Computed values

| compound | space group | case | expt. | theory | remark | ω_max(Γ) [1/cm] |
|---|---|---|---|---|---|---|
| HfRu₂As₂ | #139 | in the unit cell of HfRu₂P₂ | - | r²SCAN | without LO-TO splitting | 445 |
| VPt₃ | #221 | uniaxial [111] strain of +2% | - | MEAM (force field) | without LO-TO splitting | 262 |
| Mg₄SnSe₂Te₃ | #160 | - | - | r²SCAN | without LO-TO splitting | 291 |
| LaSc₂Ni | #123 | - | - | r²SCAN | without LO-TO splitting | 235 |
| CuRh2Pt | I-4m2 | - | - | SevenNet-l3i5 (machine-learned potential) | without LO-TO splitting | 183 |
| SnO2 | Ibam | - | SnO2 (rutile, P42/mnm): highest zone-centre phonon 776 cm⁻¹ (single crystal, B2g, Raman) | r²SCAN | without LO-TO splitting | 886 |
| CaMoN₂ | #194 | - | - | optPBE-vdW | without LO-TO splitting | 742 |
| SrAlInSnO₆ | #146 | -1% biaxial strain parallel to (11-20) | - | r²SCAN | without LO-TO splitting | 614 |
| Ba₂Au₂SnAs | #187 | - | - | PBEsol | without LO-TO splitting | 170 |
| Cd3PbSe4 | Pmmm | - | - | PET-OMat-S (machine-learned potential) | without LO-TO splitting | 154 |
| caesium bromide (CsBr) | #194 | in the unit cell of CsI | unstrained CsBr (Pm-3m): highest zone-centre phonon 76.39 cm⁻¹ (measured phonon dispersion) | r²SCAN | without LO-TO splitting | 66 |
| TaCrMn | #74 | - | - | r²SCAN | without LO-TO splitting | 392 |
| Mn₂CoAl | #216 | (110) in-plane biaxial strain of +3%, no out-of-plane cell relaxation | - | PET-OMat-S+D3(BJ) (machine-learned potential) | without LO-TO splitting | 356 |
| CaZnSe2 | R-3m | - | - | SevenNet-l3i5 (machine-learned potential) | without LO-TO splitting | 213 |
| TaRuCo | P63/mmc | at 3 GPa | - | SG4 | without LO-TO splitting | 278 |
| SiZrCN | #160 | - | - | PBEsol | without LO-TO splitting | 722 |
| MgLa₂HfO₆ | #148 | - | - | MACE-MPA-0 (machine-learned potential) | without LO-TO splitting | 685 |
| RuAsS | #14 | in the unit cell of RuAsSe | - | PET-MAD-S 1.6 (machine-learned potential) | without LO-TO splitting | 399 |
| Cu₂HgSnS₄ | #121 | +1.5% biaxial strain parallel to (001) | - | BEEF-vdW | without LO-TO splitting | 311 |
| SnGeO₄ | #47 | - | - | HSE06 | without LO-TO splitting | 874 |
| Mg2Pd3As | R-3m | - | - | r²SCAN | without LO-TO splitting | 303 |
| copper(I) dicyanamide (CuC₂N₃) | #63 | - | highest zone-centre phonon 2294 cm⁻¹ (powder, Raman and infrared spectroscopy) | PET-OMAD-S+D3(BJ) (machine-learned potential) | without LO-TO splitting | 2409 |
| tungsten(V) fluoride (WF₅) | #15 | (001) in-plane biaxial strain of +2.4%, no out-of-plane cell relaxation | unstrained WF5 (C2/m): highest zone-centre phonon 751 cm⁻¹ (powder, 295 K, ATR infrared spectroscopy) | r2SCAN+rVV10 | without LO-TO splitting | 727 |
| WMoRh₂ | #123 | - | - | HSE06 | without LO-TO splitting | 229 |